DFT results

With optB88-vdW, we obtain for 1T-TaS2 (P-3m1) an atomic volume of 19.4 Å^3/atom. In the lab, TaS2 (Fmm2) shows a volume of 35.06 Å³/atom (diffraction).

Calculations on PbIBr (P4/nmm) with PET-OMat-S (machine-learned potential) yield an enthalpy of formation of -0.85 eV/atom.

Calculations on InGa2Sb3 (Imm2) with DFT (PBEsol) (remark: doubtful: it includes the strain energy of another functional's geometry) yield an enthalpy of formation of -0.08 eV/atom.

With DFT (PBE), we obtain for K2AgLuCl6 (Fm-3m) an atomic volume of 29.6 Å^3/atom.

Calculations on MgTe (Fm-3m) with DFT (r2SCAN) yield a total (electronic + ionic) dielectric constant of 23.2. In the lab, MgTe (β, wurtzite, P63mc) shows a static permittivity of 6.1.

Calculations on cubic STO (Pm-3m) with PET-OMAD-S+D3(BJ) (machine-learned potential) yield an atomic volume of 11.5 Å^3/atom. Experimentally, it has a volume of 11.85 Å³/atom (diffraction).

Calculations on NbW4 (Fmmm) (ε_[010] = -3%, uniaxial) with DFT (PBEsol) yield an atomic volume of 15.8 Å^3/atom.

With DFT (r2SCAN), we obtain for ZnGa2As2 (Cmmm) (on the lattice of MgGa2As2) an average distance from each atom to its closest neighbor of 2.694 angstrom and an average of the 6 shortest interatomic distances from the Zn site of 2.753 angstrom.

With DFT (PBE), we obtain for a nanosheet of AgBiCl4 (+4% uniaxial strain along the shortest lattice vector) (remark: doubtful) a CBM effective mass of 0.63 m0.

Calculations on Mn7Pd4Cu17 (P4mm) with DFT (PBE) yield an enthalpy of formation of 0.02 eV/atom.

With DFT (PBEsol), we obtain for KAuS (Cmcm) (-2.4% strain along [001], no Poisson relaxation) a softest optical mode frequency at q = 0 (negative if unstable) of 42.92 cm-1.

With DFT (PBE), we obtain for NdNi4B (P6/mmm) an enthalpy of formation of -0.42 eV/atom.

With DFT (PBEsol), we obtain for BaLaCo2O6 (P4/mmm) (↑↓↑↓ spin stacking of (001) planes) (remark: doubtful) a max. atomic spin moment m_s of 1.553 Bohr magnetons.

With hybrid DFT (HSE06), we obtain for a nanosheet of Zn2PBr a computed band gap of 1.23 eV.

With PBE+D3(BJ), we obtain for Ga8TeSe7 (P3m1) (ε_biax = -2.4% in the (0001) plane, all other strains zero) a CBM effective mass of 0.33 m0.

With DFT (PBE), we obtain for Ge7Si5 (P3m1) (ε_biax = +3% in the (10-10) plane, all other strains zero) an E_strain of 21.17 meV/atom and an avg. in-plane stress (+ = tension) of 4.725 GPa.

Calculations on MoW3S8 (Imm2) (ε_biax = -3% in the (010) plane, all other strains zero) with PBE+D3(BJ) yield an average distance from each atom to its closest neighbor of 2.386 angstrom, a smallest first-neighbour distance of molybdenum of 2.381 angstrom and a first-shell Mo bond distance (max.) of 2.385 angstrom.

Calculations on ScGaB2N4 (Amm2) (-0.5% uniaxial strain along [010]) with DFT (PBEsol) yield a first-shell B bond distance (max.) of 1.697 angstrom and a ⟨ε_⊥⟩ of 0.098 %.

With DFT (PBEsol), we obtain for europium digermanide (P6/mmm) ((0001) plane strained biaxially by +3%) a total magnetic moment per atom of 2.29 μB/atom.

With DFT (PBE), we obtain for LuIn2Ga (P4/mmm) an atomic volume of 22.5 Å^3/atom.

Calculations on InSbAl2N4 (Pm) with PET-MAD-S 1.6 (machine-learned potential) (remark: without LO-TO splitting) yield a maximum zone-center phonon frequency (no LO-TO splitting) of 751 cm-1.

Calculations on Cd2Sn2S3Te (Pmmm) with DFT-LDA (remark: doubtful: it includes the strain energy of another functional's geometry) yield an enthalpy of formation of -0.43 eV/atom.

With HSEsol, we obtain for HfSiO4 (Cmmm) a computed band gap of 3.46 eV. In experiments on HfSiO4 (amorphous), the band gap is 6.0 eV.

With DFT (PBE), we obtain for Fe3In (Pm-3m) (in the unit cell of Pt3In) a total magnetic moment per atom of 1.93 μB/atom.